chopinite Mg3(PO4)2 (P21/c): calculated and measured properties

Bulk modulus
- calculated, r2SCAN: 93 GPa
- measured: 81.6 GPa (chopinite (Mg-sarcopside), Mg3(PO4)2-II, powder, 300 K, synchrotron energy-dispersive XRD)

Volume
- calculated, HSE06: 11.05 Å³/atom
- calculated, r2SCAN: 10.96 Å³/atom
- measured: 12.24 Å³/atom (296 K, diffraction)
- measured: 10.99 Å³/atom (diffraction)
- measured: 12.18 Å³/atom (diffraction)

Density
- calculated, r2SCAN: 3.06 g/cm³
- calculated, HSE06: 3.04 g/cm³
- measured: 2.76 g/cm³ (farringtonite, calculated from X-ray cell)
- measured: 2.74 g/cm³ (monoclinic)

Formation energy
- calculated, r2SCAN: -2.854 eV/atom
- calculated, HSE06: -2.74 eV/atom
- measured: -3780.7 kJ/mol, or -3.0141 eV/atom (formation enthalpy, farringtonite, 298 K)

Static dielectric constant
- calculated, r2SCAN: 5.92
- measured: 5.9 (polycrystal, 96.51% dense, dielectric measurement at 1 MHz)